First-principles data

tetragonal CdMnO₃ (I4/mcm) / DFT-r2SCAN / total magnetic moment per atom: 0.0 μ_B/atom
orthorhombic O₄TaV (Cmmm), on the lattice of TaNbO4 / DFT-PBEsol / total magnetic moment per atom: 0.3 μ_B/atom
orthorhombic Fe₃Mn₂Ni₇ (Fmmm), -0.5% biaxial strain in the (001) plane / DFT-PBEsol / total magnetic moment per atom: 1.5 μ_B/atom
tetragonal KLaO₆Ru₂ (P4/mmm), -2.4% uniaxial strain along [001] / DFT-PBE (remark: doubtful) / total magnetic moment per atom: 0.0 μ_B/atom
monoclinic AgAs₂CuMn₂ (Pm) / DFT-PBE / total magnetic moment per atom: 0.0 μ_B/atom
monoclinic LiO₆TiV₂ (Cm) / DFT-r2SCAN / total magnetic moment per atom: 0.3 μ_B/atom
cubic perovskite barium ruthenium trioxide (Pm3̄m) / DFT-PBEsol / total magnetic moment per atom: 0.3 μ_B/atom [observed: saturation moment per atom = 0.16 μB (3C cubic perovskite)]
orthorhombic CFeRuTe (Pmn2₁) / DFT-r2SCAN / total magnetic moment per atom: 0.0 μ_B/atom
spinel zinc thiochromite, -1.6% biaxial strain in the (001) plane / DFT-PBE / total magnetic moment per atom: 0.9 μ_B/atom [observed: unstrained ZnCr2S4 (Fd-3m): saturation moment per atom = 0.8571 μB (single crystal, in a saturating field, 1.5 K, pulsed-field magnetisation)]
DyYN2 (P4/mmm) / DFT-PBEsol / total magnetic moment per atom: 1.3 μ_B/atom
rhombohedral HfNi₂O₆Ti (R3), +0.8% biaxial strain in the (0001) plane / LDA+U / total magnetic moment per atom: 0.4 μ_B/atom
tetragonal GdY₄Zn₅ (P4/mmm) / PBE+U / total magnetic moment per atom: 0.0 μ_B/atom
hexagonal Co₂F₉K₃ (P6₃/mmc) / PBE+U / total magnetic moment per atom: 0.6 μ_B/atom
Li2NiZrO4 (C2/m), -0.8% uniaxial strain along [010] / PW91 / total magnetic moment per atom: 0.2 μ_B/atom
tetragonal Au₂Mn (I4/mmm), at 15 GPa / DFT-PBE / total magnetic moment per atom: 1.3 μ_B/atom [observed: Au2Mn (tetragonal, I4/mmm) at ambient pressure: saturation moment per atom = 1.13 μB (in a saturating field, field-induced ferromagnetic state, fields up to 300 kOe, pulsed-field magnetization)]
orthorhombic Hf₃N₅V₂ (Immm) / LAK / total magnetic moment per atom: 0.5 μ_B/atom
rhombohedral CsCoCl₃ (cesium trichlorocobaltate(II)) (R3̄m) / WC (remark: not the ground state) / total magnetic moment per atom: 0.6 μ_B/atom
tetragonal Al₃B₂Cr₂Ru₂ (P4/mmm) / DFT-PBE / total magnetic moment per atom: 0.0 μ_B/atom
orthorhombic CrNbSe₄ (Cmmm) / DFT-PBEsol / total magnetic moment per atom: 0.4 μ_B/atom
orthorhombic O₈TaV₃ (Pmmm), on the lattice of TaNb3O8 / DFT (LDA) / total magnetic moment per atom: 0.3 μ_B/atom
tetragonal Gd₂Ge₂Mg (P4/mbm) / DFT-PBEsol / total magnetic moment per atom: 2.8 μ_B/atom
orthorhombic LaVO₃ (lanthanum vanadium trioxide) (Pnma) / DFT-PBEsol / total magnetic moment per atom: 0.4 μ_B/atom
HfMoV2O8 (P2) / HSE03 / total magnetic moment per atom: 0.3 μ_B/atom
LiVP3O10H (C2) / DFT-r2SCAN / total magnetic moment per atom: 0.1 μ_B/atom
tetragonal CoCu₂Sn (P4mm) / DFT-PBE / total magnetic moment per atom: 0.2 μ_B/atom
orthorhombic In₄Ni₄Y₃ (Immm) / DFT-PBE / total magnetic moment per atom: 0.0 μ_B/atom
orthorhombic CoCuF₅K (Imma) / PBE+U / total magnetic moment per atom: 0.2 μ_B/atom
Cr2AlNbSe6 (R3) / DFT-PBEsol / total magnetic moment per atom: 0.4 μ_B/atom
CuF₂ (copper difluoride), ultrathin sheet / RPBE+D3 / total magnetic moment per atom: 0.0 μ_B/atom
tetragonal C₂GeMn₆Zn (P4/mmm), +2.25% shear strain between [100] and [001] / DFT-PBEsol / total magnetic moment per atom: 0.8 μ_B/atom
orthorhombic MnNiO₆Pt₂ (Pbam) / PBE+U / total magnetic moment per atom: 0.0 μ_B/atom
orthorhombic Ba₂GaO₅V (Ima2) / DFT-r2SCAN / total magnetic moment per atom: 0.0 μ_B/atom